First-principles data

[PBE+U] Sr4Ni6WO16 (space group Fmm2): volume = 17 Å³/atom
[PBE0@PBE] Rh2O3(II)-type In₂O₃, ε_biax = +1.5% in the (001) plane: calculated Eg^dir = 3.025 eV; vs observed: unstrained In2O3 (cubic bixbyite, Ia-3): band gap = 2.7 eV (single crystal, photoemission)
[LDA (VWN)] Fe₂PCl, two-dimensional structure, uniaxially strained by +1% along a shortest lattice vector, transverse dimensions unchanged: average DOS within approximately ±0.2 eV of the Fermi level = 0.843 states/eV per atom, spin polarisation near the Fermi level = -22.20 %, largest local spin magnetic moment μ_spin = 1.976 μ_B
[DFT (PBE)] HgZnTe2 (space group P3m1), P3m1 order with 17% unlike pairs: E_f = -0.3 eV atom⁻¹
[SevenNet-0 (machine-learned potential)] paraelectric LiNbO₃ (remark: without LO-TO splitting): highest-frequency Γ mode without LO–TO splitting = 830 1/cm; vs observed: LiNbO3 (R-3): highest zone-centre phonon = 738 cm⁻¹ (powder, Raman scattering)
[DFT (PBEsol)] YPtBi (space group F-43m), -4.5% biaxial strain in the (111) plane: unit-cell edge length a = 6.551 Å, density = 11.71 g/cm³, average nearest-neighbor distance ⟨dNN⟩ = 2.796 Å, shortest Y–X distance (X in the first shell) = 2.800 Å, longest Y bond length in the first coordination shell = 2.947 Å, relative change in the (111) interplanar spacing = 4.327 %; vs observed: unstrained YPtBi (F-43m): a = 6.651 Å (single crystal)
[PET-OMat-S (machine-learned potential)] SiO2 (space group P6422), +1.5% biaxial strain in the (0001) plane (remark: without LO-TO splitting): highest-frequency Γ mode without LO–TO splitting = 1149 1/cm; vs observed: unstrained SiO2 (P42/mnm): highest zone-centre phonon = 966.2 cm⁻¹ (Raman)
[DFT (PBE)] Nb₃Fe₂Ga₆ (space group Pmmn): unit-cell edge length a = 5.211 Å, length of lattice vector b = 8.515 Å, unit-cell edge length c = 7.614 Å